| formula | symmetry | system | measured | theory | volume [Å³ per atom] |
|---|---|---|---|---|---|
| tetragonal dimolybdenum nitride | - | +1.5% biaxial strain parallel to (001) | unstrained Mo2N (I41/amd): volume 11.76 Å³/atom (diffraction) | DFT (PBEsol) | 11.9 |
| TiNbO₄ | I4̄m2 | +0.8% [110] uniaxial strain | - | MACE-MPA-0 (machine-learned potential) | 12.5 |
| ordered Sc₀.₄Ga₀.₄Al₀.₂N | R3̄m | - | - | DFT (PBEsol) | 9.9 |
| zincblende copper monochloride | F4̄3m | - | volume 19.90 Å³/atom (diffraction) | PBE+U | 21.8 |